When ordered ZrSe₁.₅Te₀.₅ (space group P6̄m2, no. 187) (in the Nb₂Se₃Te lattice) is calculated with HSE06, the calculated VBM–CBM gap is 0.00 eV. When AlB₂N₂P (space group I4̄m2, no. 119) (under 5 GPa pressure) is calculated with LDA, the calculated VBM–CBM gap is 1.01 eV. We ran GW (G0W0 from r²SCAN) on GaAl4N5 (space group Immm) (at 3 GPa) and found that its calculated VBM–CBM gap is 5.02 eV. When TiNi5Al4 (space group P4/mmm) is calculated with HSE06, the calculated VBM–CBM gap is 0.00 eV. We ran PBEsol on TaMn3Ge2C2 (space group P3m1) and found that its calculated VBM–CBM gap is 0.00 eV. When Heusler Co₂MnGa (+4.5% uniaxial deformation along [111]) is calculated with HSE06, the calculated VBM–CBM gap is 0.00 eV. Experiment gives unstrained Co2MnGa (L2_1 full Heusler, Fm-3m) a band gap of 0 eV (metallic, no gap). When ZrTa₂Rh₉ (space group P3̄m1, no. 164) (+2% uniaxial deformation along [112̄0]) is calculated with HSE03, the calculated VBM–CBM gap is 0.00 eV. We ran r²SCAN on Sc₃S₄ (space group I4/mmm, no. 139) (biaxial ε_∥ = +1.6%, (100) plane) and found that its calculated VBM–CBM gap is 0.00 eV. When ScHfZnIn (space group P4mm, no. 99) is calculated with HISS, the calculated VBM–CBM gap is 0.00 eV. We ran HSE06 on YZrBi (space group I4/mmm, no. 139) and found that its calculated VBM–CBM gap is 0.00 eV. When CaO2 (space group Cmcm) is calculated with HISS, the calculated VBM–CBM gap is 5.60 eV. When AlBN2 (space group P-4m2) (at 6 GPa) is calculated with SCAN, the calculated VBM–CBM gap is 3.16 eV. When KICl₂ (space group P6₃/mmc, no. 194) is calculated with r²SCAN+D3(BJ)-ATM, the calculated VBM–CBM gap is 2.26 eV. When L12 TiNi₃ (space group Pm3̄m, no. 221) is calculated with HSE12s, the calculated VBM–CBM gap is 0.00 eV. When Cs₂LiInCl₆ (space group Fm3̄m, no. 225) is calculated with HSE06, the calculated VBM–CBM gap is 4.34 eV. We ran HISS on Ru₂CuAl (space group Fm3̄m, no. 225) and found that its calculated VBM–CBM gap is 0.00 eV. When chalcopyrite MgGeP₂ is calculated with HSE06, the calculated VBM–CBM gap is 2.13 eV. Measurements on MgGeP2 (sphalerite, F-43m) find a band gap of 2.0 eV. We ran PBE0+SOC on Y₂HfO₅ (space group C2/c, no. 15) and found that its calculated VBM–CBM gap is 6.99 eV. When A15 V₃Au (space group Pm3̄n, no. 223) (biaxial ε_∥ = +1.6%, (110) plane) is calculated with BLYP, the calculated VBM–CBM gap is 0.00 eV. In experiments on unstrained V3Au (A15, Pm-3n), the band gap is 0 eV (a metal, no gap). When Ag₂Ga₂GeO₆ (space group C2/m, no. 12) is calculated with HSE06, the calculated VBM–CBM gap is 2.43 eV. When BaCa3Se4 (space group P4/mmm) (at 8 GPa) is calculated with HSE06, the calculated VBM–CBM gap is 2.48 eV. When PdAl (space group P213) (+0.75% shear strain between [110] and [001]) is calculated with HSE06, the calculated VBM–CBM gap is 0.00 eV. We ran AM05 on NbW₄VC₆ (space group P6̄m2, no. 187) and found that its calculated VBM–CBM gap is 0.00 eV. When MgZn₂SeTe₂ (space group P3m1, no. 156) is calculated with revTPSS, the calculated VBM–CBM gap is 0.78 eV. We ran r²SCAN on Cd₃SSe₂ (space group Cmc2₁, no. 36) and found that its calculated VBM–CBM gap is 1.27 eV. When Ge₅C (space group P2₁, no. 4) (+4.5% [010] uniaxial strain, lateral dimensions fixed) is calculated with MS2, the calculated VBM–CBM gap is 0.00 eV. We ran LDA (VWN) on pyroxene-type BiGaO₃ and found that its calculated VBM–CBM gap is 1.90 eV. When Sr₂MnCdO₂Se₂ (space group Cm, no. 8) (in the Sr₂MnZnO₂Se₂ lattice) is calculated with WC, the calculated VBM–CBM gap is 1.24 eV. We ran r²SCAN+D3(BJ)-ATM on Ge2Sn4SiC (space group Amm2) (+1.6% uniaxial strain along [100], other dimensions held) and found that its calculated VBM–CBM gap is 0.00 eV. When TaMo5 (space group P-3m1) is calculated with PBEsol, the calculated VBM–CBM gap is 0.00 eV. When D022 VNi3 (space group I4/mmm) is calculated with vdW-DF2, the calculated VBM–CBM gap is 0.00 eV. When Zr₂AgIn (space group Cmmm, no. 65) is calculated with MS0, the calculated VBM–CBM gap is 0.00 eV.